Q: What does HSE give for ordered PbHgSe1.5Te0.5 (P3m1)?
A: The theoretical lowest direct bandgap is 0.444 eV.

Task: estimate the mBJ result for La2LuO9Y3 (P3m1) (-2.4% uniaxial strain parallel to [0001]).
Answer: theoretical lowest direct bandgap 5.057 eV

Q: What does M08-SO give for ordered Hg0.5Zn0.5Se0.125S0.125Te0.75 (P1)?
A: The theoretical lowest direct bandgap is 2.221 eV.

Q: What does DD-RSH-CAM give for Al6AsN5 (R3) (-0.5% isotropic strain within the (0001) plane)?
A: The theoretical lowest direct bandgap is 3.572 eV.

Task: estimate the HSE result for ordered Hf0.5Ti0.5SnS4 (C2/m) (+1.2% isotropic strain within the (001) plane).
Answer: theoretical lowest direct bandgap 0.918 eV, strain energy E_s 1.810 meV per atom and mean in-plane stress σ_∥ (positive = tensile) 1.234 GPa

Task: estimate the PBE0 result for ordered Mg0.25Cd0.75Te0.25Se0.75 (Cm).
Answer: theoretical lowest direct bandgap 2.329 eV

Q: What does B3LYP give for O7Si2Y2 (Fd-3m)?
A: The theoretical lowest direct bandgap is 7.196 eV.

Task: estimate the LDA result for ordered In0.5Al0.5Sb (R3m) (+2% isotropic strain within the (0001) plane) (remark: doubtful: the gap is so narrow that the bands may be crossed or inverted).
Answer: theoretical lowest direct bandgap 0.096 eV

Q: What does GGA-PBEsol give for La4O10PbSn (P2/m)?
A: The theoretical lowest direct bandgap is 1.306 eV.

Task: estimate the MGGAC result for AcBiCd2O6 (R3) (-1.2% isotropic strain within the (0001) plane).
Answer: theoretical lowest direct bandgap 1.872 eV

Task: estimate the HSE result for ordered Cu2HgSn0.5Ge0.5Te4 (Amm2).
Answer: theoretical lowest direct bandgap 0.229 eV

Task: estimate the r2SCAN+D3(BJ) result for C3H5N3O4 (Cc) (at 1.5 gigapascals).
Answer: theoretical lowest direct bandgap 4.077 eV

Q: What does HLE17 give for NbO4Yb (I41/amd) (remark: 4f levels left out)?
A: The theoretical lowest direct bandgap is 4.354 eV.
Experimentally, NbO4Yb (monoclinic fergusonite, C2/c) has a band gap of 4.9 eV (powder, UV-vis diffuse reflectance).

Task: estimate the TPSSh result for BaBiBrCa (R-3m).
Answer: theoretical lowest direct bandgap 2.505 eV

Task: estimate the LAK result for PbSeSnTe (Pmm2) (+2.4% isotropic strain within the (001) plane).
Answer: theoretical lowest direct bandgap 0.240 eV

Q: What does r²SCAN give for Cu2CdGeSeS3 (P1)?
A: The theoretical lowest direct bandgap is 0.632 eV.

Q: What does rev-vdW-DF2 give for cyclododecasulfur (S) (+1.6% isotropic strain within the (010) plane)?
A: The theoretical lowest direct bandgap is 2.168 eV.

Task: estimate the HSE result for Al6As5Sb (Pm).
Answer: theoretical lowest direct bandgap 1.565 eV, directionally averaged hole effective mass (harmonic mean) 0.278 m_0 and median photon energy hν for optical transitions 4.990 eV

Task: estimate the vdW-DF2 result for t-Se (+1.5% uniaxial strain parallel to [11-20]).
Answer: theoretical lowest direct bandgap 0.760 eV
When unstrained Se (P3221) is measured, the smallest direct gap is 1.95 eV (at an unstated temperature).

Task: estimate the GW (G0W0 from PBEsol) result for 2H-AlCuO2 (P63/mmc) (+2.4% uniaxial strain parallel to [11-20]).
Answer: theoretical lowest direct bandgap 3.170 eV

Q: What does HSEsol give for Mo2Se6W (P-6m2)?
A: The theoretical lowest direct bandgap is 1.695 eV.

Task: estimate the optB88-vdW result for tetradymite (Bi2STe2).
Answer: theoretical lowest direct bandgap 0.381 eV
When it is measured, the band gap is 0.22 eV (polycrystal, from the Seebeck coefficient against temperature).

Task: estimate the GGA-PBEsol result for Ag2BiCl6K (R-3).
Answer: theoretical lowest direct bandgap 2.932 eV

Q: What does LDA give for In2Al6As7P (P3m1)?
A: The theoretical lowest direct bandgap is 0.774 eV.